According to PET-OMat-S (machine-learned potential), N3 Nb1 Ti2 (space group Immm) (uniaxial strain ε = +0.75% along [100]) has a volume of 10 Å³ per atom.

At the r2SCAN meta-GGA level, Al2 Ni1 Ru1 (space group P4/mmm) shows a volume of 13 Å³ per atom.

According to PET-OMat-S (machine-learned potential), Ni1 Ru1 Si2 Zr2 (space group R-3m) has a volume of 18 Å³ per atom.

According to SevenNet-0 (machine-learned potential), Ni8SiGe7 (space group Pm) (+0.8% biaxial strain in the (001) plane) has a volume of 13 Å³ per atom.

According to DFT (PBEsol), 10H-SiC (space group P3m1) has a volume of 10 Å³ per atom. In the lab, it shows a volume of 10.34 Å³/atom (diffraction).

At the DFT (PBE) level, C1 Co2 Fe1 Sn1 (space group P4/mmm) (biaxial ε∥ = +1.5%, (001) plane) shows a volume of 12 Å³ per atom.

According to PET-OMat-S (machine-learned potential), Ta2O5 (space group Pmm2) (-2.4% uniaxial strain along [010]) has a volume of 13 Å³ per atom. As measured, unstrained Ta2O5 (Pmmm) has a volume of 12.73 Å³/atom (diffraction).

At the DFT (PBEsol) level, As1 In4 P1 Sb2 (space group P3m1) shows a volume of 31 Å³ per atom.

According to PET-OMat-S (machine-learned potential), Al3 Co1 Cu2 (space group P4/mmm) has a volume of 13 Å³ per atom.

According to PET-OMat-S (machine-learned potential), Ge1 N4 Sn2 (space group P21/m) has a volume of 16 Å³ per atom.

According to PBE+D3(BJ), As1 F5 (space group I4/m) (at 2 GPa) has a volume of 12 Å³ per atom. Experiment gives As1 F5 (P63/mmc) at ambient pressure a volume of 15.42 Å³/atom (diffraction).

At the revPBE level, Ge1 Ni1 Pd1 Si1 (space group Pmn21) shows a volume of 15 Å³ per atom.

At the BLYP level, Ir1 O8 Ru3 (space group C2/m) (biaxial ε∥ = +0.75%, (001) plane) shows a volume of 11 Å³ per atom.

According to CHGNet 0.3.0 (machine-learned potential), ordered Hf0.5Zr0.5Si (space group P21/m) (biaxial ε∥ = +1%, (001) plane) has a volume of 18 Å³ per atom.

According to DFT (PBE), wurtzite-stannite Cu2MnGeS4 has a volume of 19 Å³ per atom.

According to PET-MAD-S 1.6 (machine-learned potential), WRuO4 (space group P-421m) has a volume of 11 Å³ per atom.